First-principles data

* Mo<sub>4</sub>ZrHfN<sub>6</sub> (R3, #146), +1.6% (0001) biaxial strain: PET-OMat-S (machine-learned potential) average volume per atom 11 Å³/atom
* ordered Mg<sub>0.5</sub>Zn<sub>0.5</sub>O (P-4m2, #115): GW (G0W0@PBE) calculated direct band gap 3.919 eV [experiment: Mg0.5Zn0.5O (alloy, P63mc): band gap = 4.5 eV (film)]
* AlYN<sub>2</sub> (C2, #5): PBEsol theoretical density 4.372 g/cc, mean distance to the closest neighbouring atom 1.958 Å, cell length a 10.65 Å, b lattice parameter 6.170 Å, length of lattice vector c 6.046 Å, ∠(a, c) of the conventional cell 124.3 deg
* cubic BiLi<sub>3</sub>: PBE+D3(BJ) average volume per atom 17 Å³/atom
* AlGaPt<sub>8</sub>Y<sub>2</sub> (Cmmm, #65): PET-OMat-S (machine-learned potential) lowest zone-center optical phonon frequency (negative if imaginary) 27.17 cm⁻¹
* PdNi (R-3m), +2% biaxial strain in the (0001) plane: MEAM (force field) energy relative to the unstrained structure 9.901 meV per atom, avg. in-plane stress (+ = tension) 5.647 GPa
* Hf<sub>3</sub>S<sub>4</sub>Se<sub>2</sub> (P-3m1, #164), ordering with P-3m1 symmetry, 17% of pairs unlike: B3LYP calculated bandgap energy 1.2 eV
* Ce<sub>2</sub>SbO<sub>2</sub> (I4/mmm, #139), fixed Ce<sub>2</sub>BiO<sub>2</sub> cell: revPBE calculated bandgap energy 0.0 eV
* cubic perovskite NiRbF<sub>3</sub>, fixed KNiF<sub>3</sub> cell: r2SCAN largest normal-mode wavenumber at the simulation cell's Brillouin-zone center 533.3 cm⁻¹, largest atomic spin magnetic moment 1.699 Bohr magnetons
* fluorite CaF<sub>2</sub>, +2.4% biaxial strain in (001), no Poisson relaxation: GW (G0W0@PBE) calculated direct band gap 10.51 eV [experiment: unstrained CaF2 (fluorite, Fm-3m): smallest direct gap = 11.7 eV (single crystal, Γ15-Γ1 interband transition, above exciton peak, reflection spectra)]
* CsMnI3 (P63/mmc): LDA magnetization M 0.0 μB per atom
* AgMo (P4/mmm, #123): r²SCAN+rVV10 N(E) within ~0.2 eV of E<sub>F</sub> 0.666 states/eV per atom, average Fermi velocity 6.143 10⁵ m/s